Calculated properties

BaPbCl (space group R-3m, #166) by rev-vdW-DF2 → bulk modulus 32 GPa
TeSeO4 (space group Ima2, #46), (100)-plane biaxial strain: -4.5% by r²SCAN → hole mass (harmonic mean over directions) 1.360 m_e, energy relative to the unstrained cell 18.31 meV/atom, mean in-plane stress, positive in tension -4.346 GPa
Sc4C3 (space group I-43d, #220), (001)-plane biaxial strain: +1.5% by PBEsol → volume 13.3 Å³ per atom
KLiZn3O4 (space group Cm), +1.5% biaxial strain in the (001) plane by r²SCAN → mean electron effective mass 0.32 electron masses
HgCd4SSe4 (space group R3m, #160) by Stillinger-Weber (force field) → elastic constant C44 27.16 GPa, Poisson's ratio (Hill average) 0.269, longitudinal speed of sound in a polycrystal 3.937 km/s, transverse speed of sound in a polycrystal 2.214 km/s, elastic Debye temperature 243.9 K
Ba5YC6 (space group C2/m, #12), at 2 gigapascals by MACE-MPA-0 (machine-learned potential) → volume 23.5 Å³ per atom
C2HgN2 (space group I-42d, #122), +1.5% shear, axes [110] and [001] by HSE06+D3 → mean distance to the nearest neighbour 1.332 Å, shortest distance from N to its first shell of neighbours 1.155 Å, longest distance from N to its first shell of neighbours 1.156 Å
MgPd5Cu2 (space group I4/mmm, #139) by r²SCAN → density of states within about 0.2 eV of the Fermi level 0.837 states/eV per atom, shear modulus (Hill average) 47.06 GPa, Young's modulus (Hill average) 128.3 GPa, elastic constant C11 196.9 GPa, elastic constant C12 127.2 GPa, elastic constant C13 144.7 GPa
Ca2PbO3 (space group P-3m1) by SevenNet-0+D3(BJ) (machine-learned potential) → elastic constant C44 51.48 GPa, Poisson's ratio (Hill average) 0.263, longitudinal speed of sound in a polycrystal 5.126 km/s, transverse speed of sound in a polycrystal 2.907 km/s, elastic Debye temperature 390.3 K
CoPdNi3 (space group Imm2), -1.2% uniaxial strain along [001] by r²SCAN → net magnetic moment 0.88 μB per atom
PbGe2SSe2 (space group Imm2, #44), at 4 gigapascals by LAK → median energy of the optical transitions 3.019 eV
BaCaCdSb2 (space group Cmc2_1, #36) by HSE06 → theoretical smallest direct gap 1.079 eV
HfTaMn2 (space group I4_1/amd, #141) by PBEsol+DMFT → largest lasting moment of a d shell in the paramagnet 0.259 μB, largest instantaneous moment of a d shell 1.827 μB, mass enhancement of the quasiparticles 1.328
Nb3Ga4 (space group Immm, #71) by HSE06 → volume 16.3 Å³ per atom
wurtzite ZnS (space group P63mc), +2.4% shear strain between [1-100] and [11-20] by r²SCAN → hole mass (harmonic mean over directions) 0.509 m_e, energy relative to the unstrained cell 1.149 meV/atom, shear stress 0.812 GPa [experiment: unstrained ZnS (P63mc): hole mass 1.4 m_e (along c, top)]
Ba2IrRhBi2F2 (space group P-4m2, #115) by WC → density of states within about 0.2 eV of the Fermi level 0.580 states/eV per atom
SrN6 (space group P2_1/m, #11), uniaxially strained by +1% along [100] by revM11 → onset of strong absorption (10 per μm) 10.85 eV, reflectance at 589 nm 5.685 %, refractive index at 589 nm 1.626, extinction coefficient at 589 nm 0.000, refractive index at 193 nm 1.741, extinction coefficient at 193 nm 0.000
Ag4NpO5 (space group I4/m, #87) by PBEsol → bulk modulus 92 GPa
Mg3Nb2O8 (space group C2/m, #12), uniaxially strained by -3% along [100] by HSE06 → theoretical band gap 5.96 eV
BaLaNO (space group R3m, #160), (0001)-plane biaxial strain: -0.8% by MACE-MPA-0 (machine-learned potential) → energy relative to the unstrained cell 1.399 meV/atom, mean in-plane stress, positive in tension -1.415 GPa
strontium nickelate (space group P6_3mc, #186), (11-20)-plane biaxial strain: -2.25% by PBEsol (remark: doubtful) → mean electron effective mass 1.28 electron masses
CuZrN2 (space group P3m1) by r²SCAN → density 6.356 g/cm³, mean distance to the nearest neighbour 2.015 Å, lattice constant a 3.269 Å, lattice constant c 5.159 Å, mean distance from the Cu site to its 4 nearest neighbours 2.047 Å
V8CrW (space group C2/m) by MACE-MPA-0 (machine-learned potential) → bulk modulus 216 GPa
VFe5Al2 (space group R-3m, #166) by HSE06 (remark: doubtful: the run may have ended in a false, metastable or unconverged electronic or spin state) → net magnetic moment 0.65 μB per atom
chromium(III) oxychloride, ultrathin sheet, uniaxial strain of +1% in the sheet plane, transverse to the shortest primitive vector by r²SCAN → transverse strain in the plane -0.162 %
NiHgC6N6 (space group Fm-3m, #225), keeping the NiZnC6N6 lattice by HSE06 → theoretical band gap 4.26 eV
TaV3Cu2 (space group Pm, #6) by OFR2 → density of states within about 0.4 eV of the Fermi level 0.897 states/eV per atom
Y6CP2S3 (space group C2/m) by SG4 → formation energy -1.73 eV per atom
Ti3NiS6 (space group R-3), +1.6% biaxial strain in the (0001) plane by PBEsol → density of states within about 0.2 eV of the Fermi level 0.368 states/eV per atom, energy relative to the unstrained cell 4.452 meV/atom, mean in-plane stress, positive in tension 2.916 GPa
CrCo3S6 (space group R-3, #148) by MACE-MPA-0 (machine-learned potential) → volume 15.3 Å³ per atom
GeWSSe3 (space group Pm), on the lattice of SnWSSe3 by HSE06 → density of states within about 0.2 eV of the Fermi level 0.178 states/eV per atom
BeAs2 (space group C2/c, #15), (001)-plane biaxial strain: +1.6% by HSE06 → volume 19.1 Å³ per atom